Simulation summary

## CdSc$_4$Zr (P4/mmm)
HSE06 results
calculated energy gap: 0.00 eV

## ordered Sn$_{0.5}$Ge$_{0.5}$O$_2$ (I$\bar{4}$m2), (001) in-plane biaxial strain of -1.6%
SG4 results
calculated energy gap: 1.35 eV

## W2Nb (Cmmm), on the lattice of W2Re
r2SCAN results
calculated energy gap: 0.00 eV

## PbSbO$_2$Br (P2$_1$/m)
HSE06 results
calculated energy gap: 3.38 eV
experimental value: PbSbO2Br (alloy, I4/mmm): band gap 2.67 eV (UV/Vis diffuse reflectance)

## HfMnFeP2 (F222)
PBEsol results
calculated energy gap: 0.00 eV

## LaIr (R$\bar{3}$m), in the unit cell of LaCo
SCAN results
calculated energy gap: 0.00 eV

## CaMgHgF$_6$ (Imm2)
PBEsol results
calculated energy gap: 2.90 eV

## KRhTe$_2$ (P$\bar{3}$m1)
revM06 results
calculated energy gap: 2.18 eV

## Rb$_2$PdC$_2$ (P$\bar{3}$m1)
HSE06 results
calculated energy gap: 2.45 eV
experimental value: optical gap 2.77 eV (at the absorption edge's inflection point, at an unstated temperature, by diffuse reflectance, on a powder)

## In$_3$BP$_3$Sb (Amm2)
HSE06 results
calculated energy gap: 0.95 eV

## 2H-Ag, (11$\bar{2}$0) in-plane biaxial strain of -2%
HSEsol results
calculated energy gap: 0.00 eV
experimental value: unstrained Ag (Fm-3m): band gap 0 eV (a metal, no gap)

## TiMoCAs (P-6m2), on the lattice of TiNbCAs
r2SCAN results
calculated energy gap: 0.00 eV

## chalcopyrite ZnSnAs$_2$, (001) in-plane biaxial strain of +0.5%
evGW@r2SCAN results
calculated energy gap: 0.61 eV
experimental value: unstrained ZnSnAs2 (I-42d): band gap 0.7 eV

## SrGdO$_4$ (Cm)
PBEsol results
remark: doubtful: the cells may be in different spin or electronic states, so their differences needn't come from the stated change
calculated energy gap: 0.00 eV

## MgScSe$_2$ (R$\bar{3}$m)
HSE06 results
calculated energy gap: 0.00 eV

## GeSi$_6$C (P$\bar{4}$2m), in the unit cell of SnSi$_6$C
HSE06 results
calculated energy gap: 0.00 eV

## IrAgCu$_2$ (P4/mmm), 5 GPa
HISS results
calculated energy gap: 0.00 eV

## CaCd$_3$O$_4$ (Pm$\bar{3}$m)
HSE06 results
calculated energy gap: 1.23 eV

## ordered Zr$_{0.5}$Ti$_{0.5}$O$_2$ (C2), (001) in-plane biaxial strain of +1.5%
DD-PBE0 results
calculated energy gap: 4.64 eV
experimental value: unstrained Zr0.5Ti0.5O2 (alloy, Pbcn): band gap 3.65 eV (diffuse reflectance at room temperature)

## AgScSe$_2$ (I$\bar{4}$2d)
HISS results
calculated energy gap: 2.97 eV

## Al$_2$B$_2$P$_3$As (P3m1), +4.5% [0001]/[11$\bar{2}$0] shear strain
HSE06 results
calculated energy gap: 0.64 eV

## Zr$_3$HfCN$_3$ (Amm2)
HSE06 results
calculated energy gap: 0.00 eV

## Ga$_5$P$_2$AsSb$_2$ (I$\bar{4}$m2), in the unit cell of In$_5$P$_2$AsSb$_2$
HSE06 results
calculated energy gap: 0.00 eV

## BaPd$_2$Ge (R$\bar{3}$m)
WC results
calculated energy gap: 0.00 eV